Q: What does r2SCAN give for MnFe2Co3 in P-3m1?
A: The volume is 11.5 Å³/atom.

Q: What does r2SCAN+D4 give for AgHgIS in P2$_{1}$2$_{1}$2$_{1}$?
A: The volume is 29.3 Å³/atom.
As measured, AgHgIS (Pmma) has a volume of 29.06 Å³/atom (diffraction).

Task: estimate the r2SCAN result for IrMn$_{2}$Pt in P4/mmm.
Answer: volume 14.2 Å³/atom

Q: What does PBE give for disilver telluride in P2$_{1}$/m?
A: The volume is 52.5 Å³/atom.
Measurements on Ag2Te (P21/c) find a volume of 22.58 Å³/atom (295 K, diffraction).

Task: estimate the PBE result for C15 ZrMn2 in Fd-3m (no spin).
Answer: volume 14.3 Å³/atom

Q: What does PBE give for jadeite-type NaAlGe2O6 in C2/c?
A: The volume is 11.6 Å³/atom.

Task: estimate the r2SCAN+rVV10 result for Ag2HgO2 in P43212.
Answer: volume 15.7 Å³/atom
Experiment gives Ag2HgO2 (P43212) a volume of 16.05 Å³/atom (diffraction).

Task: estimate the HSEsol result for Cs2HfF6 in P-62m.
Answer: volume 16.5 Å³/atom
Experimentally, Cs2HfF6 (P-3m1) has a volume of 19.65 Å³/atom (diffraction).

Q: What does r2SCAN give for Cs$_{2}$MgO$_{6}$Pu in I4/mmm?
A: The volume is 17.4 Å³/atom.

Task: estimate the r2SCAN+rVV10 result for Br$_{5}$IMoY in F222.
Answer: volume 42.7 Å³/atom

Task: estimate the r2SCAN result for RbSmPb in Pnma.
Answer: volume 38.9 Å³/atom

Task: estimate the r2SCAN result for Ge$_{7}$Mg$_{6}$Ni$_{8}$Zn$_{8}$ in Fm$\bar{3}$m.
Answer: volume 14.6 Å³/atom

Task: estimate the PBE result for Au2CrO4 in I41/a.
Answer: volume 67.3 Å³/atom

Q: What does r2SCAN give for CsFe2N2 in I4/mmm?
A: The volume is 15.6 Å³/atom.

Q: What does HSE06 give for lanthanum orthotantalate in I4$_{1}$/a?
A: The volume is 14.1 Å³/atom.
Experimentally, LaTaO4 (Cmc21) has a volume of 13.72 Å³/atom (diffraction).

Task: estimate the PBE result for Al$_{5}$CeMg$_{3}$ in Imma.
Answer: volume 20.4 Å³/atom